DFT results

compound	symmetry	system	theory	remark	result	experiment
tetragonal Sc2CdS4	I-4	-	r2SCAN	-	cell volume per atom 26.9 Å³/atom	-
hexagonal TaB2	P63/mmc	-	PBE	-	density of electronic states g(E) within roughly 0.4 eV on either side of the Fermi level 0.098 states/eV per atom	-
triclinic Ga3AlLi4O8	P1	+2.4% biaxial strain in the (001) plane	WC	-	computed minimum direct band gap 3.509 eV	-
Pt2TiS2Se4	-	ultrathin sheet, -1% uniaxial strain along a shortest lattice vector	r2SCAN	-	a-axis length 3.570 Å; lattice parameter b 18.31 Å; average nearest-neighbor distance 2.438 Å; thickness between the outermost atoms 3.153 Å; minimum first-shell distance around Se 2.471 Å; longest Se–neighbour distance in the first coordination sphere 2.662 Å	-
trigonal HfSi5C6	P3m1	-	PBEsol	-	formation energy from the elements -0.16 eV/atom	-
Mo2Ti2CN	Pm	-	rev-vdW-DF2	doubtful: it includes the strain energy of another functional's geometry	formation energy from the elements -0.81 eV/atom	-
tetragonal NbYO4	P-4m2	-	GW (G0W0 from PBE)	-	computed minimum direct band gap 3.273 eV	NbYO4 (monoclinic fergusonite, C2/c): band gap = 4.56 eV (powder, 300 K, diffuse reflectance)
tetragonal Fe4SbAs	P4mm	-	PBEsol	-	magnetization M 1.16 μ_B/atom	-